Computed values

r²SCAN run on Cu2ScSi2 (#139) finished: cell volume per atom = 14.5 A^3/atom
PBEsol run on Ni2InSn2Sb (R-3m) finished: cell volume per atom = 19.8 A^3/atom
r2SCAN+rVV10 run on Cs4Ni2STe5 (#5) finished: cell volume per atom = 38.4 A^3/atom
r²SCAN run on GePtY2 (#38) finished: cell volume per atom = 22.7 A^3/atom
r2SCAN+rVV10 run on BNbSn (#63) finished: cell volume per atom = 15.9 A^3/atom
r²SCAN run on Cu3Sn4U3 (#220) finished: cell volume per atom = 22.2 A^3/atom
r2SCAN+rVV10 run on CsLi17S24Sb5V (#1) finished: cell volume per atom = 22.5 A^3/atom
r²SCAN run on Hf3ZrO8 (P-1) finished: cell volume per atom = 11.6 A^3/atom
r²SCAN run on Mg2Zn5AlOF15 (Pmm2) finished: cell volume per atom = 11.1 A^3/atom
r²SCAN run on LaNb7O19 (#150) finished: cell volume per atom = 12.6 A^3/atom; vs measured: volume 12.58 Å³/atom (diffraction)
r2SCAN+rVV10 run on CaF6Sr2 (#139) finished: cell volume per atom = 15.1 A^3/atom
r²SCAN run on Cr2In2N5Ti4 (#164) finished: cell volume per atom = 11.8 A^3/atom